DFT (PBEsol) run on AgCu2In5 (space group Cm), -2.4% biaxial strain in the (001) plane finished: volume = 20 Å³ per atom
PET-OMat-S (machine-learned potential) run on Mn3Fe3Co2Ni2 (space group P4mm) finished: volume = 11 Å³ per atom
r²SCAN+D3(BJ) run on C14H10N4O4 (space group P-1) finished: mean electron effective mass = 3.94 electron masses
r²SCAN+D3(BJ) run on Ga₃AlSe₃S (space group P3m1, #156), at p = 3 GPa finished: lattice constant a = 3.651 Å, lattice constant c = 30.57 Å, density = 4.753 g/cm³, mean distance to the nearest neighbour = 2.393 Å, shortest distance from Ga to its first shell of neighbours = 2.339 Å, longest distance from Ga to its first shell of neighbours = 2.459 Å
LDA (VWN) run on VTaCTe2 (space group P3m1) finished: density of states within about 0.2 eV of the Fermi level = 0.387 states/eV per atom
r²SCAN+rVV10 run on CdSnSeTe (space group P6₃mc, #186) finished: mean electron effective mass = 0.13 electron masses
r2SCAN meta-GGA run on WMoO6 (space group P4/mmm) finished: lattice constant a = 3.801 Å, lattice constant c = 7.602 Å, density = 5.682 g/cm³, mean distance to the nearest neighbour = 1.899 Å, shortest distance from W to its first shell of neighbours = 1.900 Å, longest distance from W to its first shell of neighbours = 1.905 Å
DD-r²SCANH run on C₆H₁₄O₅ (space group C2, #5), at p = 1.5 GPa finished: calculated band gap = 9.8 eV
HSE06 hybrid DFT run on μ-Nb₆Fe₇ (space group R3̄m, #166) finished: net magnetic moment = 1.4 μB per atom
HSE06+D3 run on C₂₀H₂₈Br₂O₄ (space group P2₁/c, #14) finished: volume = 10 Å³ per atom [experiment: volume = 9.72 Å³/atom (100 K, diffraction)]
r2SCAN meta-GGA run on SnTiO₃ (space group I4/m, #87) finished: volume = 14 Å³ per atom
HSE06 hybrid DFT run on Y4SnSbS2 (space group P2/m) finished: bulk modulus = 71 GPa
PBEsol+U run on Cs₂MoI₆ (space group P3̄m1, #164), fixed Cs₂UI₆ cell finished: density of states within about 0.2 eV of the Fermi level = 0.600 states/eV per atom, spin polarisation near the Fermi level = 99.97 %, largest spin moment on one atom = 1.549 μB
DFT (PBEsol) run on SrCuTeO₆ (space group P3̄1c, #163) (remark: doubtful: the cells may be in different spin or electronic states, so their differences needn't come from the stated change) finished: density of states within about 0.4 eV of the Fermi level = 0.506 states/eV per atom, energy relative to the P312 order = 2.412 meV/atom
DFT-LDA run on ZrSi₄C₅ (space group P3m1, #156) finished: calculated smallest direct gap = 0.999 eV
DFT-LDA run on Fe3In2Si4 (space group Cmcm) (remark: doubtful: it includes the strain energy of another functional's geometry) finished: formation energy = -0.3 eV per atom
mBEEF run on Sr₂ZnH₆ (space group P3̄m1, #164) finished: volume = 12 Å³ per atom
DFT (PBEsol) run on Fe₃Tl₂B₂ (space group Cmmm, #65) finished: density = 11.19 g/cm³, mean distance to the nearest neighbour = 2.290 Å, lattice constant a = 2.941 Å, lattice constant b = 20.86 Å, lattice constant c = 2.894 Å, mean distance from the Tl site to its 14 nearest neighbours = 2.984 Å
r2SCAN meta-GGA run on AsOF (space group Cc), +2% biaxial strain in the (100) plane finished: hole mass (harmonic mean over directions) = 1.710 m_e
evGW0@PBEsol run on CsBiSe₂ (space group R3m, #160) finished: calculated band gap = 1.7 eV
r2SCAN meta-GGA run on Ti₃Pd₂PtGe₂Si (space group Amm2, #38), uniaxial [001] strain of +2% finished: longest distance from Pd to its first shell of neighbours = 2.511 Å, mean transverse strain = -0.689 %
MS2 run on Cs₂KZrOF₅ (space group I4mm, #107) (remark: doubtful: it includes the strain energy of another functional's geometry) finished: formation energy = -3.1 eV per atom
DFT-LDA run on NbV₂C₂ (space group R3̄m, #166), fixed HfV₂C₂ cell finished: density of states within about 0.2 eV of the Fermi level = 0.582 states/eV per atom
PBEsol+DMFT run on Mn₆GaGe (space group P4/mmm, #123) finished: largest lasting moment of a d shell in the paramagnet = 2.868 μB, largest instantaneous moment of a d shell = 3.225 μB
DFT (PBEsol) run on VCuTe2 (space group P21/m), spins parallel finished: lattice constant a = 6.635 Å, lattice constant b = 3.975 Å, lattice constant c = 6.925 Å, density = 7.072 g/cm³, mean distance to the nearest neighbour = 2.592 Å
r2SCAN meta-GGA run on Mo₄MnGaSe₈ (space group F4̄3m, #216), biaxially strained by -1% in the (111) plane finished: density of states within about 0.4 eV of the Fermi level = 0.455 states/eV per atom, spin polarisation near the Fermi level = -86.09 %, largest spin moment on one atom = 3.218 μB
SevenNet-0 (machine-learned potential) run on TbSF (space group P4/nmm) finished: formation energy = -3.0 eV per atom
PET-OMat-S (machine-learned potential) run on Ca₈Ir (space group Fm3̄m, #225) finished: shear modulus (Hill average) = 9.01 GPa, Young's modulus (Hill average) = 23.20 GPa, elastic constant C11 = 25.32 GPa, elastic constant C12 = 14.65 GPa, elastic constant C44 = 12.79 GPa, Poisson's ratio (Hill average) = 0.288
PBEsol+DMFT run on RuNi₅ (space group Amm2, #38), +3.6% biaxial strain parallel to (010), zero out-of-plane strain finished: largest lasting moment of a d shell in the paramagnet = 0.415 μB, largest instantaneous moment of a d shell = 1.590 μB, mass enhancement of the quasiparticles = 2.123
r2SCAN meta-GGA run on rubidium hexachlorostannate (space group Fm3̄m, #225), fixed K₂SnCl₆ cell finished: mean electron effective mass = 0.48 electron masses
mBEEF run on Nb₂Co₃Cu (space group R3̄m, #166) (remark: doubtful: a missing or small moment may come from starting with too little spin, or none) finished: formation energy = 0.0 eV per atom
DFT-LDA run on ZrW₂AlC₂ (space group P6₃/mmc, #194) (remark: doubtful: it includes the strain energy of another functional's geometry) finished: formation energy = -0.4 eV per atom